w-boron nitride (P6_3mc), [1-100], [0001] shear strain component = +4.5%; HSE03; calculated minimum direct band gap: 9.572 eV; vs measured: BN (hexagonal layered, P63/mmc): smallest direct gap = 6.36 eV (film, 300 K, photocurrent excitation spectroscopy)
Ag2Ga3 (P-3m1); PET-OMat-S (machine-learned potential); lowest zone-center optical phonon frequency (negative if imaginary): 47.20 cm-1
rock salt cesium fluoride (Fm-3m); r2SCAN+rVV10; average volume per atom: 26.4 Å³ per atom; vs measured: volume = 27.11 Å³/atom (diffraction)
2H-SiC (P63mc), +4.5% biaxial strain in the (10-10) plane, other dimensions held; GGA-PBEsol; average nearest-neighbor distance: 1.912 Å; shortest bond length from Si to its first coordination sphere: 1.912 Å; first-shell Si bond distance (max.): 1.976 Å
cubic boron arsenide (F-43m), under biaxial strain of +1.6% in the (111) plane, other dimensions fixed; MS2; harmonic average of the effective mass of holes over crystal directions: 0.256 mₑ; strain energy Es: 8.026 meV/atom; average in-plane normal stress (+ tensile, − compressive): 5.996 GPa
wurtzite aluminum nitride, ε = +3% along [1-100], all other strain components zero; GGA-PBEsol; average nearest-neighbor distance: 1.910 Å; shortest bond length from Al to its first coordination sphere: 1.910 Å; first-shell Al bond distance (max.): 1.921 Å
CsCl-type cesium iodide (Pm-3m); GGA-PBE; average volume per atom: 47.7 Å³ per atom; vs measured: volume = 47.62 Å³/atom (diffraction)
AuGa2 (Fm-3m), uniaxially strained by +1.2% along [001]; CHGNet 0.3.0 (machine-learned potential); strain energy Es: 0.147 meV/atom; axial stress under uniaxial loading (tensile positive): 0.142 GPa
zinc-blende AlAs (F-43m), at 8 GPa; MACE-MPA-0 (machine-learned potential); average volume per atom: 21.6 Å³ per atom; vs measured: AlAs (F-43m) at ambient pressure: volume = 22.67 Å³/atom (diffraction)
ordered Sc0.5In0.5N (P3m1); revTPSS (remark: doubtful); harmonic average of the effective mass of holes over crystal directions: 0.541 mₑ
ordered In0.5Al0.5P (P-4m2), uniaxially strained by -1.6% along [110]; GGA-PBEsol; incompressibility: 78 GPa
NiAgCu2 (P4/mmm); GGA-PBEsol; density of states within about 0.2 eV of the Fermi energy: 0.533 states/eV per atom; G_Hill: 54.65 GPa; VRH Young's modulus: 147.7 GPa; elastic tensor component C11: 209.8 GPa; elastic tensor component C12: 135.6 GPa; elastic tensor component C13: 151.6 GPa
Ca2Pb (dicalcium plumbide) (Fm-3m); HSE; calculated minimum direct band gap: 1.139 eV; vs measured: Ca2Pb (Pnma): band gap = 0.46 eV (temperature dependence of resistivity)
MgO (Fm-3m), -2.4% biaxial strain in the (111) plane; GGA-PBEsol; unit cell dimension a: 4.161 Å; density: 3.718 g cm⁻³; average nearest-neighbor distance: 2.081 Å; shortest bond length from O to its first coordination sphere: 2.081 Å; first-shell O bond distance (max.): 2.081 Å; lattice strain perpendicular to the (111) planes: 0.839 %; vs measured: unstrained MgO (Fm-3m): a = 4.213 Å (bulk), density = 3.58 g/cm³ (Irtran 5)
BaAlGeH (P3m1), uniaxially strained by -0.8% along [0001]; GGA-PBE; strain energy Es: 0.280 meV/atom; axial stress under uniaxial loading (tensile positive): -0.460 GPa
NbMoAlC (P-6m2); SevenNet-0 (machine-learned potential); G_Hill: 50.37 GPa; VRH Young's modulus: 136.8 GPa; elastic tensor component C11: 238.6 GPa; elastic tensor component C12: 138.0 GPa; elastic tensor component C13: 120.3 GPa; elastic tensor component C33: 218.8 GPa